Formula	Space group	Theory	Volume [Å³/atom]	experiment
In3AlP4	R-3m	DFT (r2SCAN)	19.6	-
BaSr4O5	C2/m	DFT (PBEsol)	17.6	-
Rb2NaMnO4	P2_1/m	DFT (r2SCAN)	17.3	volume 17.55 Å³/atom (293 K, diffraction)
HfAgCu	P4/mmm	hybrid DFT (HSE06)	16.9	-